When Sn (Fd-3m) is measured, the volume is 34.19 Å³/atom (diffraction). DFT-PBE gives alpha-Sn a volume of 37 Å³ per atom. rev-vdW-DF2 gives Cd2AsPTe6 (space group Cm, monoclinic) a volume of 33 Å³ per atom. DFT-PBEsol gives RbLiMgF4 (space group P4/mmm) a volume of 15 Å³ per atom. GFN1-xTB (tight binding) gives ordered Sn0.25Si0.75 (space group P3m1, trigonal) a volume of 24 Å³ per atom. When MoN (P63mc) is measured, the volume is 10.01 Å³/atom (diffraction). PET-MAD-S 1.6 (machine-learned potential) gives MoN (space group P6_3/mmc, hexagonal) a volume of 10 Å³ per atom. r²SCAN+rVV10 gives Sn5MgS6 (space group P4mm, tetragonal) a volume of 25 Å³ per atom. DFT-PBEsol gives Ti2Hf3Nb2C7 (space group Imm2, orthorhombic) a volume of 11 Å³ per atom. PBE+D3(BJ) predicts that AlB5P6 (space group P-6m2, hexagonal) has a volume of 17 Å³ per atom.